Computed values

compound; symmetry; case; theory; result; measured
NiTiGe; P4/nmm; -; RPA@r²SCAN; formation energy from the elements -0.63 eV atom⁻¹; -
WMnBaO6; P312; -; MACE-MPA-0 (machine-learned potential); "c44 26.76 GPa; Poisson's ratio νH in the Hill approximation 0.321; isotropic aggregate VP 4.911 km/s; polycrystalline transverse sound velocity 2.523 km/s; Debye temperature from elastic wave velocities 338.8 K"; -
CaMgRb2F6; Fm-3m; -; TPSSh; calculated direct gap Eg,dir 8.413 eV; -
Hg3Cd2Se2TeS2; Pm; at 3 GPa; SOGGA; volume per atom 26.4 Å³ per atom; -
Al4ZnAs4Te; R3m; -; r²SCAN0; calculated bandgap 2.77 eV; -
MoRuCo; Amm2; +1% biaxial strain in the (001) plane, other dimensions held; MGGAC; DOS within ~0.2 eV of EF 0.942 states/eV per atom; -
cubic TiS2; Fd-3m; -; PBEsol; volume per atom 18.5 Å³ per atom; TiS2 (C2/m): volume 39.12 Å³/atom (diffraction)
Al2Au2S3Te; C2; -; PBEsol; "average high-frequency dielectric constant 8.617; n_avg (long-wavelength limit, mean over directions) 2.936"; -